First-principles data

Sc2IrAl (P4/mmm, tetragonal)
functional: PET-OMat-S (machine-learned potential)
remark: without LO-TO splitting
highest-frequency Γ mode without LO–TO splitting: 280 cm-1

LaZn3Si (1 0 0) surface (I4mm, tetragonal), t_film = 6.2 Å
functional: PBEsol
E_surf: 1.32 J/m^2

IrNi (10-10) surface (R-3m, rhombohedral), t_film = 6.1 Å
functional: SCAN+rVV10
work function: 5.21 eV

HfZr3Mo2Si4 (Amm2, orthorhombic)
functional: HISS
cell volume per atom: 16.7 Å^3/atom

ScPd2Cu (I4/mmm), (100) surface, 8.0 Å film
functional: r2SCAN
remark: doubtful
mean density of states in a window of roughly ±0.2 eV centred on EF: 0.476 states/eV per atom

pyrochlore Nd2Sn2O7, point defect S_O (next to 4 Nd), 1 of 28 replaced
functional: OFR2
total spin magnetic moment of the cell: 24 μ_B
maximum local spin moment: 2.282 μ_B

Li3SbNi2O6 (0 1 0) surface (C2/m, monoclinic), t_film = 4.5 Å
functional: HISS
VBM depth below vacuum: 6.64 eV

YHOSe (1 0 0) surface (P21/m, monoclinic), t_film = 10.3 Å
functional: r2SCAN+D3(BJ)-ATM
VBM depth below vacuum: 5.50 eV

TaCo3 (0001) surface (P63/mmc, hexagonal), t_film = 8.2 Å
functional: r2SCAN
work function: 4.82 eV

HfTiTe4 (Imma)
functional: r2SCAN
lattice constant a: 7.944 angstrom
cell length b: 8.089 angstrom
c-axis lattice parameter: 11.32 angstrom
ρ: 6.730 g/cm3
mean nearest-neighbor separation: 2.818 angstrom
shortest interatomic contact: 2.803 angstrom

VTaC2 (P4mm, tetragonal), point defect Ta_V⁰ (site 3 of 3), 48-site supercell
functional: r2SCAN
mean density of states in a window of roughly ±0.4 eV centred on EF: 0.429 states/eV per atom

Na5HCl4 (1 0 0) surface (I4/mmm, tetragonal), t_film = 3.9 Å
functional: PBEsol
CBM depth below vacuum: 1.78 eV

YNi2SiP (I4mm), neutral Si-on-Ni antisite, 25-atom cell
functional: LDA
mean density of states in a window of roughly ±0.4 eV centred on EF: 0.362 states/eV per atom

Yb2O2Se (P-3m1, trigonal)
functional: HSE06
remark: doubtful: two programs disagree under PBEsol; 4f levels left out
calculated band gap: 3.03 eV

Pt2NiCu3, (001) film, about 11 Å thick (on the ordered crystal's own axes)
functional: PBEsol
mean density of states in a window of roughly ±0.2 eV centred on EF: 1.069 states/eV per atom

CoPTe (Pbca)
functional: r2SCAN
bulk modulus: 120 GPa

Au4Ag4GaSn (C2)
functional: PET-MAD-S 1.6 (machine-learned potential)
Hill-averaged shear modulus GH: 15.19 GPa
Hill Young's modulus EH: 43.14 GPa
highest Gamma-point phonon wavenumber of the calculated cell: 152.6 cm-1
energy of mixing ΔE_mix (reference states: Au2Ag2Ga and Au2Ag2Sn, both in space group C2/c): 5.181 meV per atom
Voigt-Reuss-Hill Poisson ratio ν_VRH: 0.420
polycrystalline longitudinal sound velocity: 2.917 km s⁻¹

La2CuZn4Al3 (P-4m2, tetragonal), point defect Al_La⁰, 30-atom supercell, referenced to the pure elements
functional: r2SCAN
formation enthalpy: 3.52 eV

VGe2 (11-20) surface (P6222, hexagonal), t_film = 8.7 Å
functional: LDA
remark: doubtful
mean density of states in a window of roughly ±0.2 eV centred on EF: 0.482 states/eV per atom

HfZr2Ru3 (P-3m1, trigonal)
functional: HISS
mean density of states in a window of roughly ±0.4 eV centred on EF: 0.144 states/eV per atom

Sr2Rh4Ga3Sn (P-4m2, tetragonal), point defect Sn_Rh⁰ (site 1 of 3), 30-site supercell
functional: optB88-vdW
mean density of states in a window of roughly ±0.4 eV centred on EF: 0.516 states/eV per atom

NiBi2F8 (C2/m)
functional: rVV10
remark: not the ground state; doubtful
electron effective mass m*: 7.36 m_0

Ti2W3 (0001) surface (R-3m, rhombohedral), t_film = 13.7 Å
functional: LDA
remark: doubtful: it includes the strain energy of another functional's geometry
E_surf: 3.15 J/m^2

Cu4ZnCdGe2Se8 (Amm2, orthorhombic)
functional: AM05
cell volume per atom: 22.3 Å^3/atom

Zr2BiO2 (I4/mmm, tetragonal)
functional: rMS-RPBEl
mean density of states in a window of roughly ±0.2 eV centred on EF: 0.295 states/eV per atom

Ni3Cu (Pmm2, orthorhombic), point defect Au_Ni (site 1 of 3), 1 of 24 replaced
functional: PBEsol
ΔE_sub: 0.33 eV

Ag2ZnSiS2Te2 (Fmm2)
functional: SevenNet-0 (machine-learned potential)
formation enthalpy: -0.32 eV/atom

Y2Rh3Si (10-10) surface (P63/mmc, hexagonal), t_film = 9.5 Å
functional: HSE06
remark: doubtful: it includes the strain energy of another functional's geometry
E_surf: 1.69 J/m^2

Ag2S (P212121, orthorhombic)
functional: PBEsol
formation enthalpy: -0.04 eV/atom
experimental value: Ag2S (P21/c): formation enthalpy -32 kJ/mol (298 K, thermochemical tables)

ZrTiIr (C2/m), Hf substituting for Zr, 1 in 12
functional: PBEsol
remark: doubtful: it relaxed to a cell whose proportions differ from the given one's by over 8%
mean density of states in a window of roughly ±0.4 eV centred on EF: 0.795 states/eV per atom

CaSi2 (I41/amd)
functional: HSEsol
mean density of states in a window of roughly ±0.4 eV centred on EF: 0.235 states/eV per atom

Hf2Nb2C3 (0 0 1) surface (C2/m, monoclinic), t_film = 16.0 Å
functional: rev-vdW-DF2
mean density of states in a window of roughly ±0.2 eV centred on EF: 0.511 states/eV per atom